[GGA-PBE] hexagonal Ta3Ni3BP2 [P-62m]: ΔEf = -0.6 eV atom⁻¹
[GGA-PBE] B-type holmium sesquioxide: ΔEf = -3.5 eV atom⁻¹ [measured: Ho2O3 (body-centred cubic, Ia-3): formation enthalpy -449.5 kcal/mol (298.15 K)]
[r2SCAN+rVV10] monoclinic Zn3Se3·8H2O [P21]: ΔEf = -1.0 eV atom⁻¹
[r2SCAN+rVV10] orthorhombic LiNbO3 (lithium metaniobate) [Cmcm]: ΔEf = -2.8 eV atom⁻¹ [measured: LiNbO3 (rhombohedral, R3c): formation enthalpy -1342 kJ/mol (powder, 298 K, oxide melt solution calorimetry with thermochemical cycle)]
[GGA-PBE] hexagonal CsCrBr3 (caesium chromium tribromide) [P63/mmc]: ΔEf = -1.1 eV atom⁻¹
[r²SCAN] monoclinic lithium copper manganese oxide (Li2CuMn3O8) [Cm]: ΔEf = -1.9 eV atom⁻¹
[GGA-PBE] tetragonal La2TmMg intermetallic [P4/mmm]: ΔEf = 0.0 eV atom⁻¹
[r²SCAN] monoclinic Pd2BeAl intermetallic [P21]: ΔEf = -0.7 eV atom⁻¹
[r2SCAN+U] monoclinic manganese vanadium oxide (MnV2O5) [C2/c]: ΔEf = -2.3 eV atom⁻¹
[r2SCAN+rVV10] orthorhombic NaMnO2 (sodium manganese(III) oxide) [Cmcm]: ΔEf = -2.0 eV atom⁻¹
[r²SCAN] NaUOsO6 [P-31c]: ΔEf = -2.2 eV atom⁻¹
[r²SCAN] hexagonal K2Sr(O2)2 [P-6m2]: ΔEf = -1.3 eV atom⁻¹
[r²SCAN] cubic Pt2NiAl intermetallic [Fm-3m]: ΔEf = -0.6 eV atom⁻¹
[r2SCAN+D4] triclinic N2S5O6 [P1]: ΔEf = -0.5 eV atom⁻¹
[r2SCAN+rVV10] NaLa2IrO6 [P21/c]: ΔEf = -2.6 eV atom⁻¹
[r²SCAN] tetragonal magnesium manganese beryllium arsenide (MgMn4BeAs4) [P-4m2]: ΔEf = -0.4 eV atom⁻¹
[HSEsol] monoclinic ordered K1.25Na0.75S [Pm]: ΔEf = -1.2 eV atom⁻¹
[r2SCAN+rVV10] CsK2Zn3Sb3 [P63/mcm]: ΔEf = -0.5 eV atom⁻¹
[r²SCAN] NaLaNi2O6 [P3m1]: ΔEf = -1.8 eV atom⁻¹
[HSEsol] trigonal silver bismuth tin selenide (AgBiSnSe3) [P3m1]: ΔEf = -0.3 eV atom⁻¹
[r2SCAN+rVV10] PdCl3 [R-3]: ΔEf = -0.6 eV atom⁻¹
[r2SCAN+D4] zinc-blende silver monoiodide: ΔEf = -0.3 eV atom⁻¹ [measured: formation enthalpy -14.91 kcal/mol (zinc blende (γ))]
[r2SCAN+U] BaLaCrO4 [I4mm]: ΔEf = -3.1 eV atom⁻¹
[r²SCAN] hexagonal SrAu5 intermetallic [P6/mmm]: ΔEf = -0.5 eV atom⁻¹
[GGA-PBE] hexagonal lithium yttrium germanide (LiYGe) [P-62m]: ΔEf = -0.7 eV atom⁻¹
[r2SCAN+U] monoclinic Ca2MnPoO6 [P21/m]: ΔEf = -2.2 eV atom⁻¹
[r²SCAN] BaBiCuS3 [P4/nmm]: ΔEf = -1.0 eV atom⁻¹
[r²SCAN] orthorhombic niobium rhodium arsenide (NbRhAs) [Pnma]: ΔEf = -0.7 eV atom⁻¹
[r²SCAN] tetragonal YTa3Ru2 intermetallic [P4/mmm]: ΔEf = -0.3 eV atom⁻¹
[r²SCAN] rhombohedral cobalt iron vanadium oxide (CoFe2VO6) [R3]: ΔEf = -1.8 eV atom⁻¹
[r2SCAN+rVV10] trigonal PtTh2OCl [P-3m1]: ΔEf = -2.3 eV atom⁻¹
[r²SCAN] CaNiAs [P63/mmc]: ΔEf = -0.9 eV atom⁻¹